Within r²SCAN, Rb3CaHg2F9 [P-3m1] is found to have a VB1–VB2 splitting of 0.00 eV. La₇IrI₁₂ [R-3, #148] was studied in r2SCAN+rVV10, where its heat of formation equals -1.6 eV atom⁻¹. Within r2SCAN+rVV10, RbAgCdBr₄ [P2₁/m, #11] is found to have a VB1–VB2 splitting of 0.06 eV. Within r2SCAN+rVV10, TlInZrSe₃ [P2₁/m, #11] is found to have a nearest-neighbour bond length d(Zr–Se) of 2.62 Å, a nearest-neighbour bond length d(In–Se) of 2.82 Å and a nearest-neighbour bond length d(Tl–Se) of 3.28 Å. Within r²SCAN, V₄Cr₃Al [P4/mmm, #123] is found to have a single-crystal elastic constant C11 of 220 GPa, a single-crystal elastic constant C12 of 80.5 GPa, a single-crystal elastic constant C13 of 72.0 GPa, a single-crystal elastic constant C33 of 241 GPa, a single-crystal elastic constant C44 of 60.4 GPa and a single-crystal elastic constant C66 of 82.8 GPa. Within r²SCAN, Y₅Si₃N₉ [Cmce, #64] is found to have a heat of formation of -1.6 eV atom⁻¹. (CS₂)(S₁₂) [R-3m, #166] was studied in r2SCAN+rVV10, where its basal-plane hole effective mass equals 2.8 m0 and its hole effective mass along the c axis equals 3.6 m0. ScHfNi₄Ga₂ [P-6m2, #187] was studied in r²SCAN, where its 3d orbital population per Sc atom (occupied states) equals 1.9, its normalized first moment of the occupied Sc 3d projected density of states about EF equals -2.06 eV, its 5d orbital population per Hf atom (occupied states) equals 3.0, its normalized first moment of the occupied Hf 5d projected density of states about EF equals -2.64 eV, its 3d orbital population per Ni atom (occupied states) equals 8.8 and its normalized first moment of the occupied Ni 3d projected density of states about EF equals -2.01 eV. Within r²SCAN, Sc₃CuGa₂ [P4/mmm, #123] is found to have a V/N of 18 Å3/atom. ScCo₂Zn [Cmcm, #63] was studied in r²SCAN, where its V/N equals 14 Å3/atom. TiW [P2₁/m, #11] was studied in r²SCAN, where its average Bader volume of Ti equals 11.6 Å³ and its average Bader volume of W equals 20.7 Å³. EuCrPoO₆ [P-31c, #163] was studied in r²SCAN, where its N(EF) equals 0.29 per eV per atom. NaLaP2Se6 [P-1] was studied in r2SCAN+rVV10, where its average Bader charge of Na equals 0.88 e, its average Bader charge of La equals 1.87 e, its average Bader charge of P equals 0.41 e and its average Bader charge of Se equals -0.59 e. NaTlCd₂O₄ [I4/mmm, #139] was studied in HSE06, where its calculated band gap equals 0.9 eV. Within r²SCAN, TmCoGa₅ [P4/mmm, #123] (remark: metallic, and in good metals electrons carry most of the heat) is found to have a K/G of 1.63, a speed of sound (longitudinal) of 4.69 km s⁻¹, a sound velocity vT (shear mode) of 2.73 km s⁻¹, an average sound velocity of 3.03 km s⁻¹, a θD of 354 K and a minimum lattice thermal conductivity κ_min of 0.87 W/mK. BaMg₂Zn₆ [Immm, #71] was studied in r²SCAN, where its width of the hyperbolic frequency range equals 0.00 eV and its mean imaginary dielectric constant ε₂ due to interband transitions at wavelengths of 800 to 2500 nm equals 43. Pd₅GeSi [P4/mmm, #123] was studied in r²SCAN, where its optical reflectivity R at 450 nm equals 60 %, its optical reflectivity R at 550 nm equals 60 %, its optical reflectivity R at 633 nm equals 66 % and its optical reflectivity R at 650 nm equals 67 %. Within r2SCAN+rVV10, C₇H₄O₂SZn [C2/c, #15] is found to have a band-gap shift per unit pressure of -170 meV/GPa, a calculated volume deformation potential of the band gap aV of 1.78 eV, a calculated direct-gap volume deformation potential aV of 1.80 eV and a K of 10.5 GPa. Na₆O(SeO₄)₂ [Fm-3m, #225] was studied in r²SCAN, where its ΔE_hull equals 14 meV per atom, its cohesive energy per atom equals 3.65 eV atom⁻¹ and its ρ equals 3.02 g cm⁻³. Within r2SCAN+rVV10, Y₅ZrBi₆ [C2/m, #12] is found to have a nearest-neighbour bond length d(Zr–Bi) of 3.04 Å and a nearest-neighbour bond length d(Y–Bi) of 3.11 Å. Within r2SCAN+rVV10 shifted to the HSE06 gap, C5H3NO5 [C2/c] is found to have a direct absorption onset at α = 1 μm⁻¹ of 3.30 eV, a calculated absorption edge offset above Eg of 0.00 eV, a direct absorption onset at α = 10 μm⁻¹ of 3.32 eV, an α_dir(589 nm) of 0.00 per μm and a photovoltaic efficiency limit of a 0.5 μm film from direct optical transitions of 2.3 %. Within r²SCAN, Nb₄AuGeC₂ [P-6m2, #187] is found to have a V/N of 15 Å3/atom. Within r²SCAN, La₂NiN [Cmcm, #63] is found to have an imaginary dielectric function ε2 (interband only) at 3 eV of 9.5 and an imaginary dielectric function ε2 (interband only) at 5 eV of 6.6. Within r2SCAN + SOC, TiSi2O6 [Pbca] is found to have an Eg (r2SCAN+SOC) of 3.84 eV. ordered In₀.₅Ga₁.₅O₃ [P-1, #2] was studied in r²SCAN, where its elastic shear modulus equals 70.2 GPa, its Young's modulus equals 184 GPa, its Poisson ratio equals 0.31, its ρ equals 6.13 g cm⁻³, its K equals 162 GPa and its universal anisotropy index (5G_V/GR + KV/KR − 6) equals 0.67. SrNi2Ge [P63/mmc] was studied in r²SCAN, where its real part of the dielectric function at 633 nm equals -1.1 and its imaginary relative permittivity (2nk) at 633 nm equals 9.6. SbAs₃ [Pmm2, #25] was studied in r²SCAN, where its dNN(As–As) equals 2.51 Å and its nearest-neighbour bond length d(Sb–As) equals 2.64 Å. K₂C₃O₃N₃H [Cmcm, #63] was studied in HSE06, where its calculated direct band gap equals 5.91 eV and its calculated SOC-corrected band gap equals 5.89 eV. Experiment gives it an optical gap of 4.94 eV (UV absorption cut-off edge). YAgAu₆ [C2/m, #12] was studied in r²SCAN, where its heat of formation equals -0.4 eV atom⁻¹. C14H14N4O4 [P-1] was studied in r²SCAN, where its Eg (r2SCAN, no SOC) equals 1.92 eV. Within r²SCAN, V4AlSiC2 [P-6m2] is found to have a 3d orbital population per V atom (occupied states) of 3.9, a normalized first moment of the occupied V 3d projected density of states about EF of -2.74 eV, a 3p orbital population per Al atom (occupied states) of 2.3, a normalized first moment of the occupied Al 3p projected density of states about EF of -3.39 eV, a 3p orbital population per Si atom (occupied states) of 2.8 and a normalized first moment of the occupied Si 3p projected density of states about EF of -4.16 eV. Hf3FeC [Cmcm] was studied in r²SCAN, where its 5d orbital population per Hf atom (occupied states) equals 3.0, its normalized first moment of the occupied Hf 5d projected density of states about EF equals -2.16 eV, its 3d orbital population per Fe atom (occupied states) equals 6.7, its normalized first moment of the occupied Fe 3d projected density of states about EF equals -2.32 eV, its 2p orbital population per C atom (occupied states) equals 3.4 and its normalized first moment of the occupied C 2p projected density of states about EF equals -3.22 eV.